First-principles data

* initially bare Ge(100), with buckled dimers (p(2×2)), after adsorbing 6.3 F per nm², 1.28 nm² cell: r2SCAN+rVV10 mean net atomic charge (Bader) of added F with 1 Ge neighbors -0.69 e, mean F-Ge bond length for added F bonded to 1 Ge 1.733 Å
* free pair of neutral fluorine and gold atoms, lowest-lying state found, classical elastic scattering, repulsive part of the interaction, vs. relative kinetic energy: scalar-relativistic r2SCAN (remark: not checked against measurements) elastic momentum-transfer cross section Qm at 100 eV 3.20 Å², elastic momentum-transfer cross section Qm at 300 eV 1.98 Å², elastic momentum-transfer cross section Qm at 1000 eV 1.04 Å², elastic momentum-transfer cross section Qm at 3000 eV 0.511 Å²
* unsupported (010) nanosheet comprising 4 cationic layers of m-ZrO2 (P21/c), no adsorbates: r2SCAN+rVV10 (remark: this method missed its lab check; the film left that phase as it relaxed, and what it became depends on the search) surface relaxation of the metal-layer spacing d_1,2 compared with the bulk crystal (first layer outermost, mean of both surfaces) -7.6 %, surface relaxation of the metal-layer spacing d_2,3 compared with the bulk crystal (first layer outermost, mean of both surfaces) 5.4 %
* L21 AlHfCu2: r2SCAN a-axis lattice constant 6.160 Å [experimental value: a = 6.172 Å]
* dissociation of adsorbed CH3O into CH3* and O* on Si-terminated NiSi2(111): harmonic transition-state theory on r2SCAN+rVV10//rev-vdW-DF2 (remark: the same calculation in rev-vdW-DF2 missed its lab check on barriers) log10 of the forward rate constant in s⁻¹ at 200 °C -12.3, log10 of the forward rate constant in s⁻¹ at 300 °C -7.8, log10 of the forward rate constant in s⁻¹ at 400 °C -4.6, lg(k_rev/s⁻¹) at 300 °C, site-normalised, unit coverages -10.3
* Mo(NH)(OH)* → Mo(NH)* + OH* on the Mo/N-terminated β-Mo2N(001) surface: rev-vdW-DF2 (remark: this method missed its lab check; the program warned about an electronic state) transition-state energy relative to the adsorbed reactant 1.51 eV
* stepped H-terminated 4H-SiC(000-1) surface with bilayer-high steps, reaction NH3(g) + H* → NH2* + H2(g) (exchange with a surface group; the two bonds swap partners) at a surface Si atom at a step's edge, 2.62 nm² supercell: HSE06-D3(BJ)//r2SCAN+rVV10 (remark: not checked against measurements) Ea (relative to the adsorbed state) 2.61 eV, apparent activation energy (TS relative to the separated reactants) 2.37 eV, reverse barrier from the adsorbed products 2.76 eV, overall energy barrier including desorption (largest rise from any state to a later one) 2.61 eV
* the reaction Co(PF3)* → Co* + PF3* on Co(0001): optB88-vdW//rev-vdW-DF2 (remark: the same calculation in rev-vdW-DF2 missed its lab check; a bond is so stretched that an adsorbate may be little more than its pieces; a ligand is bound by another atom than usual; no saddle, as the path falls straight to the products; the top lies below the separated reactants or products) E_max(proposed path) − E(adsorbed reactant) -0.05 eV
* a-SiO2 (4.1 OH/nm²), (ethylcyclopentadienyl)(pyrrolyl)ruthenium adsorbed on a full inhibitor layer of acetic acid (bound by AcOH + OH* → C2H3O2* + H2O; 3.4 per nm²), less one molecule per cell,, surface cell area 1.45 nm²: rev-vdW-DF2//r2SCAN+rVV10 (remark: not checked against measurements; one patch of a glass that a learned potential made; the slab has a lower form) adsorption energy for molecular (undissociated) adsorption, negative if favourable -1.03 eV
* aqueous cleavage of the Ge-Si bond of GeH-Si at a corner of a ten-atom cage cut from silicon and capped with H, as on a (111) face, with Si elsewhere (a cluster model of SiGe) by HF, microsolvated by 3 additional H2O, c(etchant) = 1 mol/L, direct path without an adduct: PBE0-D3(BJ)/SMD//B3LYP-D4 (remark: this method missed its lab check; the change with temperature is unreliable; ωB97M-V's barriers for Ge and SiGe are far above those from measured etch rates) log10 of the Eyring rate constant per bond (s⁻¹) at 80 °C and 1 M etchant -16.0
* CuI (110), reaction Cu* + I* → Cu vacancy + CuI(g) at a top Cu atom (originally bonded to 3 I), 1.52 nm² supercell: r2SCAN+rVV10 (remark: not checked against measurements; includes a rearrangement of the surface; the vacancy's form may be peculiar to r2SCAN+rVV10) desorption energy of the volatile etch product 3.74 eV
* Sr and Ti co-doped wurtzite GaN (8.33% and 8.33% of cation sites, respectively), zero stress, one Ga40Sr4Ti4N48 SQS supercell, best unconstrained minimum-energy path found for switching 48 f.u.: r2SCAN (remark: not checked against measurements; may be too low) ferroelectric switching energy barrier 83.9 meV per formula unit
* bare W(110), reaction HfCp(NMe2)3 → C11H22HfN3* + H* (by C-H scission; HfCp(NMe2)3 = (cyclopentadienyl)tris(dimethylamido)hafnium) at a full inhibitor layer of aniline (bound by aniline → C6H6N* + ½ H2; 2.0 per nm²), less one molecule per cell,, 1.48 nm² cell: r2SCAN+rVV10 (remark: not checked against measurements; an unconfirmed saddle) apparent barrier (transition state vs. separated reactants) -1.53 eV, activation energy Ea referenced to the adsorbed state 0.71 eV, TS energy on the inhibited surface relative to that on the uninhibited surface, each at its best site 1.68 eV
* 0.5 ML O(3-fold hollow)/Mo(110)-(2×1), Cl atom (in Cl3Hf; bonded to Hf) of the adsorbed product of the step HfCl4 → HfCl3* + Cl*, adsorbed at an areal density of 0.89/nm²: RPBE ΔSCF on r2SCAN+rVV10 geometries (remark: its lab check passed, but had no case like this; the product may have lower forms) binding energy of the Cl 2p3/2 photoemission line (zero at the Fermi level, calibrated using one measured line) 199.06 eV
* zirconium nitride (Fm-3m), Ag on the N site: r2SCAN (remark: not checked against measurements) dissolution energy of Ag with bulk Ag and N2 as reference states 8.36 eV
* F on O's site in amorphous InGaZnO4 of low density (5.53 g/cm³), Fermi level at the conduction band minimum, against ½F2 and ½O2: HSE06 (remark: a learned potential made the glass; not checked against measurements; some of its traps are shallow in r2SCAN, and may ionise in a larger cell) σ of the defect formation energy E^f over all sampled sites for q = -1 0.51 eV
* β-Si3N4 (P63/m), interstitial Zn, charge +2: r2SCAN (remark: rough, as an atom is too loosely held to be harmonic) on-site force constant of Zn along the softest direction 1.3 eV/Å², Zn self-force constant in the principal direction of intermediate stiffness 7.4 eV/Å², on-site spring constant k_max of zinc in the direction of greatest stiffness 7.4 eV/Å²
* NH2 adlayer on the Al-terminated Al3Ti (110) facet, supercell area of 1.4 nm²: optB88-vdW//rev-vdW-DF2 (remark: not checked against measurements; the surface itself rearranges; at best metastable in rev-vdW-DF2; may be far too high, as forms that rebuild the surface were set aside) average formation energy per adsorbate at a coverage of 14.3 nm⁻², relative to gas-phase NH3 and H2 -0.56 eV
* bare Cu(111), reaction [C6H6N]* + TaCl5 → Cl* + [C6H6N]TaCl4 at a full inhibitor layer of aniline (bound by aniline → C6H6N* + ½ H2; 5.4 per nm²), less one molecule per cell,, 1.48 nm² cell: r2SCAN+rVV10 (remark: an unconfirmed saddle) Bader charge of the reacting Cu atom at the transition state 0.11 e, Bader charge of the reacting N atom at the transition state -1.19 e, Bader charge of the reacting Ta atom at the transition state 2.34 e, Bader charge of the reacting Cl atom at the transition state -0.59 e
* dissociation step *CHNC → *CH + *CN on the (10-11) facet of Ru: rev-vdW-DF2 (remark: not checked against measurements) reaction energy for separately adsorbed reactants and products -1.52 eV
* Ti(N(CH3)2)4 adsorbed on Si/Ti-terminated C54-TiSi2(131) (axes a < b < c): rev-vdW-DF2 (remark: some starts fell apart, so it may be short-lived) largest Ti-N bond length inside the adsorbate 2.18 Å, largest C-N bond length inside the adsorbate 1.49 Å, C–H bond length in the adsorbate 1.14 Å
* the gas-phase dissociative electron attachment e⁻ + Mo(NtBu)F2 → Mo(NtBu)F + F⁻: PBE0-D3(BJ)//ωB97X-D3(BJ) (remark: not checked against measurements) thermochemical threshold at 0 K 1.99 eV
* amorphous SiCN:H with a hydrogen content of 39 at.% (simulation cell Si36N22C28H54), reaction Si-H + HF → Si-F + H2 of one molecule with one Si-H bond, one site selected for low TS energy, d(Si–H) = 1.49 Å, attacked Si with 1 H, 2 N and 1 C neighbors, leaving H with 1 Si: PBE0-D3(BJ) on r2SCAN+rVV10 geometries (remark: barely checked against measurements; the glass is a bond-switching model; other bonds change too; probably about 0.2 eV too low, to judge by coupled cluster on molecules; the highest of 2 saddles) E(TS) − E(free molecule) − E(empty glass) 0.75 eV, ETS − E(lowest state of the molecule beside the bond) 1.09 eV
* pseudomorphic Nb on Fe(100): PBEsol (remark: the same calculation in r2SCAN+rVV10 missed its lab check on wetting) incremental formation energy per atom of layer 1 vs. unstrained bulk metal (negative values indicate wetting) -0.19 eV, layer-resolved formation energy per atom, ML 2, relative to unstrained bulk metal 0.15 eV, layer-resolved formation energy per atom, ML 3, relative to unstrained bulk metal 0.19 eV, change in surface free energy from the first ML at 0 K, with the metal chemical potential set to the bulk metal -0.39 J/m^2, burial energy per atom of the first monolayer, below the substrate's top layer 0.35 eV